r2SCAN predicts that Sr3Ca3CoCu2Al3 [Cm] (at 2 GPa) has a unit-cell edge length a of 7.362 Å, a b of 12.66 Å, a lattice parameter c of 7.771 Å, a mass density of 3.134 g/cm³, a mean nearest-neighbor separation of 2.768 Å and a shortest bond length from Sr to its first coordination sphere of 3.215 Å.
PBEsol predicts that hexagonal Nd₂AuZnSi₂ [P6̄m2, #187] (pressurized to 4 GPa) has a unit-cell edge length a of 4.222 Å, a lattice parameter c of 7.804 Å, a mass density of 8.365 g/cm³, a mean nearest-neighbor separation of 2.662 Å, a shortest bond length from Si to its first coordination sphere of 2.438 Å and a longest Si bond length in the first coordination shell of 2.438 Å.
r2SCAN gives tetragonal Ag₃Al₅ [P4mm, #99] a unit-cell edge length a of 2.872 Å, a lattice parameter c of 15.79 Å, a mass density of 5.844 g/cm³ and a mean nearest-neighbor separation of 2.803 Å.
r2SCAN gives orthorhombic CsRb₃Sr₂Ca₂As₄ [Fmm2, #42] a unit-cell edge length a of 10.62 Å, a b of 10.62 Å, a lattice parameter c of 16.12 Å, a mass density of 3.451 g/cm³, a mean nearest-neighbor separation of 3.200 Å and a shortest bond length from Rb to its first coordination sphere of 3.504 Å.
r2SCAN predicts that 1T-platinum ditelluride has a unit-cell edge length a of 4.046 Å, a mass density of 9.559 g/cm³, a mean nearest-neighbor separation of 2.706 Å, a shortest bond length from Pt to its first coordination sphere of 2.706 Å and a longest Pt bond length in the first coordination shell of 2.706 Å. When it is measured, a = 4.01, c = 5.2 Å (CdI2 type (C6)) and the density is 10.16 g/cm³ (moncheite).
r2SCAN gives rhombohedral Na₂MgHgF₆ [R3, #146] (under uniaxial strain of +1% in the [11̄00] direction) a unit-cell edge length a of 5.655 Å, a lattice parameter c of 14.48 Å, a mass density of 4.817 g/cm³, a mean nearest-neighbor separation of 2.073 Å, a shortest bond length from Na to its first coordination sphere of 2.221 Å and a longest Na bond length in the first coordination shell of 2.385 Å.
HSE06 gives monoclinic Ca₂In₃GaTe₈ [Pm, #6] (+3.6% (010) biaxial strain) a unit-cell edge length a of 6.981 Å, a b of 11.40 Å, a lattice parameter c of 7.063 Å, a mass density of 5.020 g/cm³, a mean nearest-neighbor separation of 2.839 Å and a shortest bond length from Ca to its first coordination sphere of 3.336 Å.
r2SCAN predicts that monoclinic RbO₃ (rubidium ozonide) [P2₁, #4] has a unit-cell edge length a of 4.269 Å, a b of 5.452 Å, a lattice parameter c of 5.883 Å, a mass density of 3.284 g/cm³, a mean nearest-neighbor separation of 1.735 Å and a cell angle beta (conventional cell) of 99.71 deg. In the lab, it shows a = 4.363, b = 5.953, c = 5.487 Å (diffraction, on the paper's own axes).
HSE06 gives rhombohedral RbCrS₂ [R3m, #160] a unit-cell edge length a of 3.664 Å, a lattice parameter c of 22.32 Å, a mass density of 3.870 g/cm³, a mean nearest-neighbor separation of 2.650 Å, a shortest bond length from S to its first coordination sphere of 2.457 Å and a longest S bond length in the first coordination shell of 2.461 Å.
r2SCAN predicts that H2CdO2 [Cm] has a unit-cell edge length a of 6.575 Å, a b of 10.22 Å, a lattice parameter c of 3.428 Å, a mass density of 4.872 g/cm³, a mean nearest-neighbor separation of 1.229 Å and a cell angle beta (conventional cell) of 120.0 deg. In experiments on it, b = 10.223 Å (X-ray diffraction, on the paper's own axes) and the density is 4814 kg/m³ (γ, 293 K).
r²SCAN+rVV10 predicts that trigonal Hf₂ZrSe₄Te₂ [P3m1, #156] (pressurized to 1 GPa) has a unit-cell edge length a of 3.802 Å, a lattice parameter c of 18.92 Å, a mass density of 7.146 g/cm³, a mean nearest-neighbor separation of 2.715 Å, a shortest bond length from Te to its first coordination sphere of 2.871 Å and a longest Te bond length in the first coordination shell of 2.895 Å.
HSE06 predicts that tetragonal NaLiSeO₄ [I4̄, #82] has a unit-cell edge length a of 5.240 Å, a lattice parameter c of 7.669 Å, a mass density of 2.727 g/cm³ and a mean nearest-neighbor separation of 1.791 Å.
r2SCAN gives tetragonal Zn₂GeSiN₄ [I4̄, #82] (-1% (001) biaxial strain) a unit-cell edge length a of 4.455 Å, a lattice parameter c of 8.616 Å, a mass density of 5.583 g/cm³, a mean nearest-neighbor separation of 1.831 Å, a shortest bond length from Zn to its first coordination sphere of 2.025 Å and a longest Zn bond length in the first coordination shell of 2.033 Å.
r2SCAN predicts that tetragonal ZrIn₂Ga [I4/mmm, #139] (pressurized to 1 GPa) has a unit-cell edge length a of 4.093 Å, a lattice parameter c of 9.746 Å, a mass density of 7.944 g/cm³, a mean nearest-neighbor separation of 2.894 Å, a shortest bond length from Ga to its first coordination sphere of 2.894 Å and a longest Ga bond length in the first coordination shell of 3.182 Å.
r2SCAN predicts that tetragonal InGa₂Al₂As₅ [I4̄m2, #119] has a unit-cell edge length a of 4.070 Å, a lattice parameter c of 28.84 Å, a mass density of 4.748 g/cm³ and a mean nearest-neighbor separation of 2.478 Å.
r2SCAN predicts that MgZn2Se3 [P3m1] has a unit-cell edge length a of 4.065 Å, a lattice parameter c of 9.998 Å, a mass density of 4.550 g/cm³ and a mean nearest-neighbor separation of 2.469 Å.